First-principles data

## rocksalt BaTe
WC results
hole conductivity effective mass (directional harmonic mean): 0.364 mₑ

## cuprite (Cu₂O)
DFT-PBEsol results
mean atomic volume: 12.8 Å³ per atom
expt.: volume 12.96 Å³/atom (diffraction)